Computed values

trigonal TlNiCrCl6 (P312) | r2SCAN+U+rVV10 shifted to the HSE06 gap | ordinary refractive index at 589 nm 1.99 | refractive index nc at 589 nm 2.01
PbS (P21/m) | r2SCAN+rVV10 | 6s-projected electron count per Pb site in the occupied bands 1.9 | centre of gravity of the occupied Pb 6s states with respect to the top of the valence band -7.21 eV | 6p-projected electron count per Pb site in the occupied bands 1.6 | 3p-projected electron count per S site in the occupied bands 4.6 | centre of gravity of the occupied S 3p states with respect to the top of the valence band -2.33 eV
Ag5CrCl8 (Cmmm) | r2SCAN+U | calculated smallest valence-to-conduction band separation at the same k-point 1.36 eV
tetragonal YSnBi2 (P4/mmm) | r2SCAN+rVV10 | absorptive part of the interband relative permittivity at 3 eV 16 | absorptive part of the interband relative permittivity at 5 eV 7.1
rhombohedral GaSnCl3 (R-3) | r2SCAN+rVV10 | energy offset between the first and second valence bands 0.24 eV
orthorhombic BaSrMgSe3 (Pnma) | HSE06 | calculated smallest valence-to-conduction band separation at the same k-point 2.90 eV | calculated SOC-corrected band gap 2.81 eV
triclinic CuC2O2N2H10Cl2 (P-1) | r2SCAN+rVV10 | average Bader volume per N atom 10.4 Å³ | average Bader volume per H atom 4.6 Å³ | average Bader volume per Cu atom 10.7 Å³ | average Bader volume per C atom 8.7 Å³ | average Bader volume per O atom 12.0 Å³ | average Bader volume per Cl atom 28.0 Å³
NiSnF6·6H2O (R-3) | r2SCAN+U+rVV10 | average Bader volume per Ni atom 8.8 Å³ | average Bader volume per Sn atom 9.3 Å³ | average Bader volume per O atom 17.9 Å³ | average Bader volume per H atom 1.8 Å³ | average Bader volume per F atom 16.6 Å³
tetragonal Sr4BiTe2Br (I4/mmm) | r2SCAN+rVV10 | 6s-projected electron count per Bi site in the occupied bands 1.8 | centre of gravity of the occupied Bi 6s states with respect to the top of the valence band -9.36 eV | 6p-projected electron count per Bi site in the occupied bands 5.0 | centre of gravity of the occupied Bi 6p states with respect to the top of the valence band -0.64 eV | 5s-projected electron count per Te site in the occupied bands 1.8 | centre of gravity of the occupied Te 5s states with respect to the top of the valence band -10.66 eV
triclinic C10H6F3LiN6 (P-1) | HSE06 | calculated energy band gap 4.57 eV
Cu3O2(AsO4) (Cmc21) | r2SCAN | hole effective mass along the c axis 4.5 m0 | hole effective mass along b 8.2 m0 | mh* (∥ a) 11 m0
hexagonal Ni12Pd2Ge7 (P-6) | r2SCAN | mean Bader charge on nickel atoms -0.05 e | mean Bader charge on palladium atoms -0.19 e | mean Bader charge on germanium atoms 0.14 e
monoclinic Ni2P2O7 (C2/m) | r2SCAN+U | 3d-projected electron count per Ni site in the occupied bands 8.2 | centre of gravity of the occupied Ni 3d states with respect to the top of the valence band -2.40 eV | 3p-projected electron count per P site in the occupied bands 1.1 | centre of gravity of the occupied P 3p states with respect to the top of the valence band -5.93 eV | 2p-projected electron count per O site in the occupied bands 5.1 | centre of gravity of the occupied O 2p states with respect to the top of the valence band -3.37 eV
monoclinic Ti2Ni4Ga3 (C2/m) | r2SCAN | volume 13.0 Å^3/atom
phe-BeP2N4 | r2SCAN | me* (∥ ab) 2.0 m0 | c-axis electron effective mass 0.46 m0
monoclinic CsSrPS4 (P2_1/m) | HSE06 | calculated smallest valence-to-conduction band separation at the same k-point 3.63 eV | calculated SOC-corrected band gap 3.61 eV
tetragonal Sc4IrBi2 (I4/mcm) | r2SCAN | volume 24.5 Å^3/atom
rhombohedral PaU3S4 (R-3m) | r2SCAN | magnetic moment at the Pa site 0.65 μ_B | magnetic moment at the U site 2.22 μ_B
monoclinic C6H12F6N2OSi (P2_1) | r2SCAN+rVV10 | electron mass parallel to the b-axis 2.3 m0
triclinic NaH2As3O9 (P-1) | r2SCAN | single-crystal elastic constant C44 14.2 GPa | single-crystal elastic constant C55 37.5 GPa | single-crystal elastic constant C66 30.5 GPa | single-crystal elastic constant C14 0.9 GPa | single-crystal elastic constant C15 -15.2 GPa | single-crystal elastic constant C16 10.2 GPa
orthorhombic La2RhCuZn4 (Amm2) | r2SCAN | shear modulus 25.0 GPa | Young's modulus 67.6 GPa | Poisson ratio (ν) 0.35 | crystallographic density Dx 7.59 g/cm^3 | bulk modulus 72.2 GPa | universal anisotropy 2.3
orthorhombic Y2Co2SnC (Immm) | r2SCAN | average imaginary part of the interband relative permittivity (800–2500 nm) 22
MgGeWO6 (P-31c) | r2SCAN | formation energy -2.25 eV/atom
rhombohedral Sm2Mn2Fe15 (R-3m) | r2SCAN | volume 14.2 Å^3/atom
orthorhombic Au3GaAl (Pmmn) | r2SCAN | D(EF) 0.24 per eV per atom
rhombohedral Y8Ga3Te4S (R-3m) | r2SCAN+rVV10 | volume 26.8 Å^3/atom
orthorhombic Ca3Ga3Al2 (Cmcm) | r2SCAN | mean Bader charge on calcium atoms 1.33 e | mean Bader charge on gallium atoms -1.64 e | mean Bader charge on aluminum atoms 0.47 e
MnOSe (Pnma) | r2SCAN+rVV10 | electron mass parallel to the b-axis 0.41 m0 | electron effective mass along a 2.1 m0 | c-axis electron effective mass 3.1 m0
orthorhombic NaLiZnF4 (Cmcm) | r2SCAN | formation energy -2.81 eV/atom
rhombohedral AuSn2Te (R3m) | r2SCAN+rVV10 | zz component of the Te electric-field-gradient tensor in its principal axis system 12.9 ×10²¹ V/m² | asymmetry parameter η of the Te EFG tensor 0.00
rhombohedral NiIr4 (R-3m) | r2SCAN | D(EF) 1.03 per eV per atom
MgV2O4 (P-1) | r2SCAN+U | maximum integrated spin magnetization within an atomic sphere 1.46 μ_B; vs measured: MgV2O4 (tetragonally distorted spinel, I-4m2): ordered moment 0.47 μB (for V, neutron diffraction)